defect chalcopyrite zinc gallium telluride was studied in QSGW, where its theoretical band gap equals 2.34 eV. As measured, it has a band gap of 1.35 eV (defect chalcopyrite, 298 K).
ordered CdTe$_{0.5}$Se$_{0.5}$ [P-4m2] (temperature: 300, bands: hse06, carriers: electrons, doping: 19) was studied in AMSET (r2SCAN's bands fitted to HSE06's, with spin-orbit coupling), where its AMSET thermopower at n = 10¹⁹ cm⁻³ and T = 300 K equals -80 μV K⁻¹, its (S²σ)_max (n-type, T = 300 K, AMSET) equals 6.0 μW/(cm K²), its maximum n-type power factor along the best axis at 300 K (AMSET) equals 6.2 μW/(cm K²), its n-type power factor anisotropy at 300 K (AMSET, best-axis peak over worst-axis value at the same doping) equals 1.0 and its peak dimensionless figure of merit for electron carriers at 300 K with an assumed phonon thermal conductivity κ$_{ph}$ equals 0.15.
Within hybrid DFT (HSE06), Sr3Ga3TaSi2O14 [P321] is found to have a magnetization M of 0.00 Bohr magnetons per atom.
Within DFT (r2SCAN), stannite Cu$_2$FeSnTe$_4$ is found to have a ΔE$_f$ of -0.14 eV/atom.
Within DFT (PBEsol), Sr$_5$Ge$_2$Bi [I4/mcm] is found to have a volume per atom of 33.2 Å3/atom.
Within DFT (r2SCAN), Ti$_2$GeC MAX phase is found to have a theoretical band gap of 0.00 eV. Experiment gives it a band gap of 0 eV (a metal, no gap).
Y4Ga4O11 [P1] was studied in derived from AMSET without the carriers' screening of phonons (r2SCAN's bands fitted to HSE06's, with spin-orbit coupling), and from the phonons' Boltzmann equation (r2SCAN), where its figure of merit zT at 900 K and optimal electron doping, with κ$_l$ scaled from its 300 K value equals 0.1616.
Within DFT (r2SCAN), intermetallic FeCo$_5$Al$_4$ [R-3m] is found to have a magnetization M of 0.00 Bohr magnetons per atom.
Within DFT (PBEsol), the (40-3) surface of intermetallic Sc$_4$Zn [C2/m] is found to have a vacuum work function of 3.25 eV.
Within AMSET (on r2SCAN's bands), strontium aluminate [P2$_1$] is found to have a μ$_n$ (photodiode) of 21.7 cm2/V·s and a μ$_p$ in the photodiode of 0.5 cm2/V·s.
LaSc3Se6 [P21/m] was studied in r2SCAN's bands fitted to HSE06's (with spin-orbit coupling), where its bandgap of the input band structure (HSE06 with SOC) equals 0.99 eV.
Within DFT (r2SCAN), BiAuO2 [P21/m] is found to have a modulus of rigidity of 21 GPa and an elastic modulus of 57 GPa.
Within DFT (r2SCAN), delafossite AgCoO2 [R-3m] (no spin) is found to have a ΔE$_f$ of -1.00 eV/atom.
The (170) surface of chromium boride (Cr$_2$B$_3$) [Cmcm] was studied in DFT (r2SCAN), where its vacuum work function equals 4.91 eV.
Within DFT (r2SCAN), Ti$_4$C$_3$N [R-3m] is found to have a volume per atom of 10.0 Å3/atom.
Within r2SCAN+U with the gap of HSE06, with independent particles, sodium cuprate(III) [C2/m] (gap: HSE06, wavelength: 290, period: 80, width: 24, height: 119) is found to have a film RI at 290 nm of 2.97 and an Im(ñ) of the film at 290 nm of 1.42.